magnesium tantalate (space group Imm2, No. 44) by WC => atomic volume 12 Å3/atom [measured: MgTa2O6 (P42/mnm): volume 11.38 Å³/atom (diffraction)]
W₂AlRh (space group Pmm2, No. 25) by HSE12 => atomic volume 15 Å3/atom
CsVTe₃ (space group C222₁, No. 20) by MACE-MPA-0 (machine-learned potential) (remark: doubtful: it relaxed to a cell whose proportions differ from the given one's by over 8%) => atomic volume 37 Å3/atom
Cu3Au-type Pt₃Ge by hybrid DFT (HSE06) => atomic volume 15 Å3/atom
HfTiSe₂Te₂ (space group P2/m, No. 10), ε_[010] = +2%, uniaxial by optB88-vdW => atomic volume 28 Å3/atom
Ta4GaC2P (space group P-6m2) by MS-B86bl => atomic volume 14 Å3/atom
Y₆SnGeC₂ (space group Fm-3m, No. 225) by DFT (PBEsol) => atomic volume 22 Å3/atom
Zr2CrFe3 (space group R-3m) by DFT (r2SCAN) (remark: not the ground state; doubtful) => atomic volume 15 Å3/atom
TaNiCuAl (space group F-43m, No. 216) by DFT (LDA) => atomic volume 13 Å3/atom
Pd₃In (space group Pm-3m, No. 221) by DFT (PBEsol) => atomic volume 16 Å3/atom
2H-vanadium ditelluride by rVV10 => atomic volume 27 Å3/atom [measured: VTe2 (C2/m): volume 24.47 Å³/atom (diffraction)]
AgCuPS₄ (space group I-4, No. 82), (001) in-plane biaxial strain of -3% by DFT (LDA) => atomic volume 20 Å3/atom
MgZn₂S₂Te (space group Imm2, No. 44), ε_[100] = -1.6%, uniaxial by DFT (PBEsol) => atomic volume 23 Å3/atom
magnesium silicon nitride (space group R-3m, No. 166) by vdW-DF2 => atomic volume 14 Å3/atom
Hf₃GaN₂ (space group Immm, No. 71) by DFT (r2SCAN) => atomic volume 14 Å3/atom
CsAsH (space group P-1, No. 2) by DFT (LDA) => atomic volume 26 Å3/atom
Al2Sn3SiO11 (space group P1) by SevenNet-0+D3(BJ) (machine-learned potential) => atomic volume 15 Å3/atom
Mg₂Cu₃As (space group R-3m, No. 166) by SevenNet-0 (machine-learned potential) => atomic volume 15 Å3/atom
3R-tantalum carbosulfide by vdW-DF3-opt2 => atomic volume 16 Å3/atom
Pb₃CGe₂ (space group I-4m2, No. 119) by MACE-MPA-0 (machine-learned potential) => atomic volume 27 Å3/atom
BaIn₂Ga₂ (space group I4/mmm, No. 139), (110) in-plane biaxial strain of +3.6% by DFT (r2SCAN) => atomic volume 27 Å3/atom
TaW2Mo (space group Immm), at 4 GPa by DFT (r2SCAN) => atomic volume 16 Å3/atom
InCu3 (space group P-6m2) by hybrid DFT (HSE06) => atomic volume 15 Å3/atom
Ti₃TeSe₅ (space group P31m, No. 157) by HSE06+D3(BJ) => atomic volume 21 Å3/atom